Calculated properties

DFT-PBE predicts that a nanosheet of WS2 has a lattice constant a of 3.187 Å, a mean distance to the nearest neighbour of 2.420 Å and a height between the outermost atoms of 3.144 Å.
SevenNet-l3i5 (machine-learned potential) predicts that Cd7S3Se2Te2 (Imm2) has a volume of 30 Å³ per atom.
In the lab, unstrained Ge3Bi2Te6 (R3m) shows a density of 7.15 g/cm³ (directly measured density). In the lab, unstrained Ge3Bi2Te6 (R3m) shows a = 4.21, c = 61 Å (diffraction). r²SCAN+rVV10 gives Ge3Bi2Te6 (R3m) ((0001) in-plane biaxial strain of -0.5%) a lattice constant a of 4.223 Å, a lattice constant c of 65.06 Å, a density of 6.949 g/cm³, a mean distance to the nearest neighbour of 2.934 Å, a shortest distance from Te to its first shell of neighbours of 2.807 Å and a longest distance from Te to its first shell of neighbours of 3.269 Å.
PBE+D3(BJ) predicts that Li3Ag (P63/mmc) has a density of states within about 0.2 eV of the Fermi level of 0.343 states/eV per atom, a shear modulus (Hill average) of 15.83 GPa, a Young's modulus (Hill average) of 40.51 GPa, an elastic constant C11 of 50.56 GPa, an elastic constant C12 of 23.67 GPa and an elastic constant C13 of 15.55 GPa.
PET-OMat-S+D3(BJ) (machine-learned potential) predicts that ScInN2 (R3m) has a formation energy of -0.9 eV per atom.
LAK gives LaPbGe (P-6m2) a density of states within about 0.2 eV of the Fermi level of 0.556 states/eV per atom and a mean Fermi velocity of 5.784 10⁵ m/s.
DFT-r2SCAN gives rhombohedral KNbO3 (R3m) (external pressure of 6 GPa) a computed band gap of 2.5 eV.
DFT-r2SCAN predicts that Rb2Mn3HfF12 (R-3m) has a net magnetic moment of 0.3 μB per atom.
DFT-PBEsol gives AuIn2Sb2 (Aea2) a volume of 25 Å³ per atom.
PET-OMat-S (machine-learned potential) gives LaYV2O6 (P4/mmm) a volume of 12 Å³ per atom.
DFT-PBEsol predicts that MgCd3Te4 (Cm) (+2.4% (010) biaxial strain, out-of-plane dimension fixed) has an energy relative to the unstrained cell of 9.886 meV/atom and a mean in-plane stress, positive in tension of 1.981 GPa.
PET-OMAD-S (machine-learned potential) gives Sn3Ge7 (R3m) a volume of 26 Å³ per atom.
DFT-PBEsol predicts that SnReS2Se2 (P3m1) has a density of states within about 0.2 eV of the Fermi level of 0.513 states/eV per atom.
DFT-PBE predicts that W3MoO12 (Pmm2) (remark: doubtful: it includes the strain energy of another functional's geometry) has a formation energy of -2.1 eV per atom.
PET-OMAD-S (machine-learned potential) gives RbPbBr2I (P4/mmm) a formation energy of -1.2 eV per atom.
r²SCAN+D3(BJ) predicts that Sn5S7Se3 (P3m1) (P3m1-type order, 10% pairs of dissimilar atoms) has an energy relative to the P3m1 order with 30% unlike pairs of -1.226 meV/atom.
DFT-PBEsol gives PtCoGeSi (P4mm) a volume of 13 Å³ per atom.
DFT-r2SCAN gives La3Ti2N3O4 (Immm) (remark: doubtful: it includes the strain energy of another functional's geometry) a formation energy of -2.8 eV per atom.
DFT (LDA) gives InGa3P4 (Cm) (+1.2% biaxial strain in the (100) plane) a hole mass (harmonic mean over directions) of 0.180 m_e.
Measurements on MgZnO2 (alloy, P63mc) find a band gap of 4.5 eV (film). HSE06@PBE gives MgZnO2 (R-3m) ([0001] axis strained by -3%, remaining dimensions unchanged) a computed smallest direct gap of 5.103 eV.
When unstrained InSb (cubic, F-43m) is measured, the density is 5.775 g/cm³ (300 K). DFT-PBEsol predicts that β-tin-type InSb (I-4m2) (+0.8% biaxial strain in the (001) plane) has a lattice constant a of 5.856 Å, a lattice constant c of 3.155 Å, a density of 7.263 g/cm³, a mean distance to the nearest neighbour of 3.032 Å, a shortest distance from In to its first shell of neighbours of 3.032 Å and a longest distance from In to its first shell of neighbours of 3.155 Å.
PBE+D3(BJ) predicts that Hf3TiS8 (P2/m) (+1.5% biaxial strain in the (001) plane) has a volume of 21 Å³ per atom.
vdW-DF-C09 predicts that cubic SrZrO3 (Pm-3m) has a computed smallest direct gap of 3.541 eV.
In the lab, TiPdGe (P-62m) shows a volume of 15.52 Å³/atom (293 K, diffraction). PET-OMat-S (machine-learned potential) predicts that TiPdGe (P-62m) has a volume of 16 Å³ per atom.
DFT-PBE predicts that Nb2CGa MAX phase (P63/mmc) has a density of states within about 0.2 eV of the Fermi level of 0.447 states/eV per atom.
r²SCAN+D3(BJ) predicts that WHfSSe3 (P3m1) (with the lattice vectors of WMoSSe3) has a density of states within about 0.2 eV of the Fermi level of 0.182 states/eV per atom.
MACE-MPA-0 (machine-learned potential) predicts that Ti2NbN3 (Immm) has a formation energy of -1.5 eV per atom.
Stillinger-Weber (force field) predicts that Cd6S3Se2Te (Cm) has a volume of 27 Å³ per atom.
DFT (LDA) gives Ag3LiS2 (Ibam) a computed smallest direct gap of 1.395 eV.
Experimentally, BaTiO3 (P4mm) has a formation enthalpy of -1659.8 kJ/mol (298 K). DFT-r2SCAN predicts that cubic BaTiO3 (relaxed from Pm-3m) (remark: doubtful: it includes the strain energy of another functional's geometry) has a formation energy of -3.4 eV per atom.
DFT-PBEsol gives Sr2Zr7O16 (R-3) a volume of 13 Å³ per atom.
MACE-MPA-0 (machine-learned potential) gives Si4GeCSn2 (Cm) a volume of 21 Å³ per atom.